Computed values

In the lab, unstrained ZrSi (Cmcm) shows a volume of 17.49 Å³/atom (diffraction). According to r²SCAN, β-ZrSi (Cmcm) (-1% uniaxial strain along [001]) has an average volume per atom of 17.5 Å³/atom.
According to SevenNet-l3i5 (machine-learned potential), NiRbF6 (R-3m, #166) has an elastic stiffness coefficient c44 of 5.46 GPa, a ν_VRH of 0.348, a polycrystalline longitudinal sound velocity of 3.669 km s⁻¹, a v_t (polycrystal) of 1.773 km s⁻¹ and an elastic-constant Debye temperature T_D of 236.7 K.